compound, symmetry, case, lab value, method, remark, result
Ag2Cr3NbS8, R-3m, spins 120° order, -, LDA, -, highest spin magnetic moment among all atomic sites 2.401 Bohr magnetons; total energy with respect to the solution started from parallel spins 27.27 meV per Cr atom
Ti₃VCo₄, No. 123, -, -, SevenNet-l3i5 (machine-learned potential), doubtful: it relaxed to a cell whose proportions differ from the given one's by over 8%, ΔH_f -0.33 eV per atom
CsCl-type IrAl, -, +0.75% uniaxial strain along [001], -, r2SCAN, -, calculated bandgap 0.00 eV
CdZn₄SeTe₄, No. 8, +1.2% shear strain between [0001] and [1-100], -, PBEsol, doubtful: it relaxed to a cell whose proportions differ from the given one's by over 8%, hole eff. mass (directional harmonic avg.) 0.200 m_0; strain energy 0.231 meV per atom; shear stress 0.223 GPa
HfZr₃Mo₂Si₄, No. 38, -, -, PBEsol+DMFT, -, largest paramagnetic-state d-shell local moment at long times 0.094 Bohr magnetons; largest instantaneous d-shell magnetic moment 1.740 Bohr magnetons; m*/m_band 1.061
Hg₂CdTe₃, No. 139, -, -, MS-PBEl, -, DOS near E_F (about ±0.2 eV) 0.504 states/eV per atom
MgHgPb2As4, I-4, -, -, r2SCAN, -, C44 28.28 GPa; Poisson's ratio (Hill) 0.315; longitudinal sound speed in the polycrystalline material 3.382 km s⁻¹; transverse elastic wave velocity in the polycrystal 1.759 km s⁻¹; Debye temperature from elastic wave velocities 189.3 K
chalcopyrite AgGaS₂, -, +2.4% biaxial strain in the (100) plane, -, PBEsol, -, electron effective mass 0.13 m_0
Na₂NiO₃, No. 12, -, -, PBEsol+DMFT, -, largest paramagnetic-state d-shell local moment at long times 0.000 Bohr magnetons; largest instantaneous d-shell magnetic moment 1.198 Bohr magnetons
FePd₂Se₂, No. 72, -, -, PBEsol, -, V/N 15.3 Å³ per atom
PdCo₂Sn₄, No. 12, -, -, HISS, -, V/N 18.0 Å³ per atom
NaCl-type ScP, -, -, "a = 5.312 Å (X-ray diffraction), density 3.28 g/cm³ (X-ray)", r2SCAN, -, lattice constant a 5.324 angstrom; density ρ 3.342 g cm⁻³; average nearest-neighbor distance ⟨d_NN⟩ 2.662 angstrom
Mg₄IrAuIn₂, No. 187, -, -, HSE06, -, DOS near E_F (about ±0.2 eV) 0.299 states/eV per atom; modulus of rigidity (Hill average) 33.73 GPa; E_Hill 88.89 GPa; C11 148.4 GPa; C12 87.73 GPa; C13 34.20 GPa
Ba₆AlBiSb, No. 174, -, -, SevenNet-0 (machine-learned potential), doubtful: it relaxed to a cell whose proportions differ from the given one's by over 8%; without LO-TO splitting, top zone-centre optical mode 139 cm^-1
MgMnRu₄Ga₂, No. 123, P4/mmm order with 33% unlike pairs, -, r2SCAN, -, DOS near E_F (about ±0.4 eV) 0.747 states/eV per atom; spin polarization near the Fermi level 32.47 %; highest spin magnetic moment among all atomic sites 3.196 Bohr magnetons
LaZrN₂, No. 166, -, -, OFR2, -, calculated bandgap 0.00 eV